According to LDA (VWN), FeCo₃Ga₂ (Cmmm, orthorhombic) has a theoretical band gap of 0.0 eV.
At the r2SCAN level, Co₂NiPdSi₄ (P1, triclinic) ((2,2) superlattice) shows a volume of 12 Å³ per atom.
At the PBEsol+DMFT level, TiNbCu₄Al₂ (P4/mmm, tetragonal) ((1,1) superlattice) shows a largest lasting moment of a d shell in the paramagnet of 0.479 μB, a largest instantaneous moment of a d shell of 1.765 μB and a mass enhancement of the quasiparticles of 1.323.
At the r2SCAN level, Ca₂SnPbAsP (Pm, monoclinic) ((2,2) superlattice) shows a volume of 27 Å³ per atom.
According to HSE06, Zn₄TeSSe₂ (P222₁, orthorhombic) ((2,2) superlattice) has a formation energy of -0.8 eV per atom.
According to PBEsol, CoIn₂ (I4/mcm, tetragonal) has a bulk modulus of 53 GPa.
At the HSE06 level, Li₂MnBr₂Cl₂ (Pmm2, orthorhombic) ((2,2) superlattice) shows a theoretical band gap of 4.4 eV.
Measurements on GeI2 (P-6m2) find a volume of 32.94 Å³/atom (diffraction). At the rev-vdW-DF2 level, CdI2-type GeI2 (P-3m1) shows a volume of 36 Å³ per atom.
According to LDA, AgCu2I4 (P-42m) (remark: doubtful: it includes the strain energy of another functional's geometry) has a formation energy of -0.4 eV per atom.
At the r2SCAN level, InAl₂GaAsPSb₂ (P1, triclinic) ((1,1) superlattice) shows a hole mass (harmonic mean over directions) of 0.185 m_e.
At the HSE06+D3 level, SnSeS (P3m1) (4 + 4 superlattice) shows a density of 5.071 g/cm³, a mean distance to the nearest neighbour of 2.621 Å, a lattice constant a of 3.731 Å, a lattice constant c of 24.97 Å, a mean distance from S to its 3 nearest neighbours of 2.582 Å and a mean distance from Se to its 3 nearest neighbours of 2.675 Å.
At the r2SCAN+D3(BJ) level, In₂AlGaSe₆ (R3m, rhombohedral) ((2,2) superlattice) shows a hole mass (harmonic mean over directions) of 0.862 m_e.
At the r2SCAN level, Ta₂NiRh (P2/m, monoclinic) ((2,2) superlattice) shows a mean distance from Rh to its 12 nearest neighbours of 2.781 Å and a mean distance from Ni to its 12 nearest neighbours of 2.743 Å.
At the r2SCAN level, ScRh₂NiC (P4/mmm, tetragonal) shows a density of 8.305 g/cm³, a mean distance to the nearest neighbour of 2.152 Å, a lattice constant a of 4.072 Å, a lattice constant c of 3.876 Å and a mean distance from C to its 6 nearest neighbours of 2.003 Å.
At the PBEsol+DMFT level, FeNi₂W (P4/mmm, tetragonal) shows a largest lasting moment of a d shell in the paramagnet of 0.146 μB, a largest instantaneous moment of a d shell of 1.768 μB and a mass enhancement of the quasiparticles of 1.246.
According to vdW-DF2, HfTiFe₃As₂ (R3m, rhombohedral) ((2,2) superlattice) has a theoretical band gap of 0.6 eV.
According to PBEsol, KGdSeS (P2/m) has a theoretical band gap of 1.5 eV.
At the PBEsol level, Co2Cu (I4/mmm) shows a formation energy of 0.1 eV per atom.
According to r2SCAN+rVV10, a 2D sheet of MnSeTe (remark: doubtful) has a work function of 4.8 eV.
According to PBEsol, Y₂Ni₂Cu₂ZnCd (Pc, monoclinic) ((2,2) superlattice) has a formation energy of -0.3 eV per atom.
According to r2SCAN, HgSnSe (Cmme) has a volume of 28 Å³ per atom.
At the PBEsol level, HfTiGe4 (Amm2) shows a formation energy of -0.5 eV per atom.
According to PBEsol, VSnO₄ (P4̄2₁m, tetragonal) ((2,2) superlattice) has a formation energy of -2.0 eV per atom.
According to PET-OMat-S (machine-learned potential), Mn3Fe3Co2 (Pmm2) (1 + 1 superlattice) has a shear modulus (Hill average) of 135.1 GPa, a Young's modulus (Hill average) of 345.5 GPa, a highest zone-centre vibration of the computed cell of 301.7 cm⁻¹, a Poisson's ratio (Hill average) of 0.279, a longitudinal speed of sound in a polycrystal of 6.972 km/s and a transverse speed of sound in a polycrystal of 3.860 km/s.
At the revTPSS level, Lu2SbBi (R-3m) (remark: doubtful: it includes the strain energy of another functional's geometry) shows a formation energy of -1.1 eV per atom.
According to PET-MAD-S 1.6 (machine-learned potential), SrMg₂Cu (Cmcm, orthorhombic) has a bulk modulus of 32 GPa.
According to SevenNet-l3i5 (machine-learned potential), VPdAu (Pmmn, orthorhombic) ((2,2) superlattice) has a volume of 15 Å³ per atom.
At the r2SCAN level, NiSiGe (P4/nmm) (1 + 1 superlattice) shows a density of 6.246 g/cm³, a mean distance to the nearest neighbour of 2.377 Å, a lattice constant a of 3.901 Å, a lattice constant c of 5.569 Å, a mean distance from Si to its 4 nearest neighbours of 2.336 Å and a mean distance from Ge to its 4 nearest neighbours of 2.460 Å.
Experimentally, Ti3Al (P63/mmc) has a formation enthalpy of -101.2 kJ/mol (from fcc Al and alpha-Ti). At the AM05 level, trititanium aluminide (Ti₃Al) (P6₃/mmc, hexagonal) (remark: doubtful: it includes the strain energy of another functional's geometry) shows a formation energy of -0.3 eV per atom.
According to SOGGA, Ni₈N (Fm3̄m, cubic) has a density of states within about 0.4 eV of the Fermi level of 1.514 states/eV per atom, a spin polarisation near the Fermi level of -32.99 % and a largest spin moment on one atom of 0.623 μB.
According to TM, LaAg₂AlIn (I4mm, tetragonal) ((1,1) superlattice) has a density of states within about 0.4 eV of the Fermi level of 0.618 states/eV per atom.
At the HSE06 level, cadmium germanium nitride (CdGeN₂) (I4̄2d, tetragonal) shows a volume of 13 Å³ per atom.